DFT results

crystal; symmetry; system; theory; result; experimental value
Y2ScInO6; R-3; -; DFT-r2SCAN; cell volume per atom 13.5 Å³/atom; -
MnNi₆Ga; P6̄m2; -; DFT-PBEsol; net magnetization 0.62 Bohr magnetons per atom; -
Ti₄FeRh; P4/mmm; -1.5% uniaxial deformation along [110]; DFT-PBEsol; cell volume per atom 14.2 Å³/atom; -
RuIn₃; P4₂/mnm; -0.75% (110) biaxial strain; PET-MAD-S 1.6+D3(BJ) (machine-learned potential); "E_strain 1.472 meV/atom; mean biaxial stress (tension positive) -1.458 GPa"; -
hanawaltite (Hg₇O₃Cl₂); -; -; DSH+SOC; computed minimum vertical band gap 2.206 eV; -
Pb4Sn4SeTe7; R3m; at 1.5 GPa; DFT-r2SCAN; cell volume per atom 31.9 Å³/atom; -
AuZn; P2₁/m; -; DFT-PBEsol; bulk elastic modulus 142 GPa; AuZn (Pm-3m): bulk modulus = 122 GPa (neutron scattering in a pressure cell)
Fe₃Co₄Ge; P4/mmm; -; TM; net magnetization 1.83 Bohr magnetons per atom; -